crystal  space group  case  method  remark  IP [eV]  observed
MoSSe  P3m1  isolated sheet, 5-layer-thick film  LDA  doubtful  4.03  -
ZnHgSeTe  R3m  (11-20) face, 8.6-Å-thick slab  PBEsol+D3  -  5.27  -
Si3GeC2  Cc  (010) face, 15.1-Å-thick slab  HSEsol  -  5.27  -
Rb2SnO2  P212121  (100) face, 11.8-Å-thick slab  PBE  -  2.98  -
Sc3AlN4  R-3m  (11-20) face, 6.2-Å-thick slab  PBEsol  -  3.70  -
orthorhombic germanium monosulfide  -  isolated sheet, 5-layer-thick film  rev-vdW-DF2  -  5.06  GeS (orthorhombic (GeS-type, Pnma)): ionisation energy 5.7 eV (photoemission)
SnSiO4  P-421m  (100) surface, 4.5 Å film  r2SCAN  -  8.33  -
Cd2SeTe  P3m1  (11-20) face, 8.9-Å-thick slab  PBE  -  5.52  -
Al6C3SeS2  P31m  (10-10) face, 15.5-Å-thick slab  HSEsol  -  5.21  -
WMoSe4  Pmma  isolated sheet, 1-layer  PBE  -  5.14  -
KSbO2  C2/c  (001) face, 11.5-Å-thick slab  HSE06  -  5.16  -
Pb2SSe  P4/mmm  (110) face, 6.0-Å-thick slab  HSE06@PBE  -  4.79  -
Hf2S2SeTe  -  isolated sheet  LAK  doubtful  5.06  -
InAl2P3  Imm2  (010) face, 17.8-Å-thick slab  PBE  -  5.50  -
Al3Se2S  -  isolated sheet  PBE  -  5.94  -
InI  Cmcm  (010) surface, 12.5 Å film  LDA  -  4.81  -
Zn2PI  R3m  (11-20) face, 6.0-Å-thick slab  revPBE  -  5.44  -
In3PSb2  I-4m2  (100) face, 9.1-Å-thick slab  PBE  -  4.60  -
indium arsenide  -  (110)-oriented film, ~9 Å thick, outermost As replaced by Sb  PBEsol  -  4.47  -
diaspore (HAlO2)  -  (010) face, 5.7-Å-thick slab  PBE  -  7.28  -
stishovite (silica)  -  (110) face, 15.0-Å-thick slab  PBE  -  7.90  SiO2 (amorphous): ionisation energy 9.4 eV
SnPt2S6  C2/m  isolated sheet, 1-layer  HSE06@PBE  -  6.71  -
magnesium metastannate  C2/m  (001) face, 6.0-Å-thick slab  PBEsol  -  6.93  -
BiSbSTe2  R3m  isolated sheet, 1-layer  r²SCAN+rVV10  doubtful  5.34  -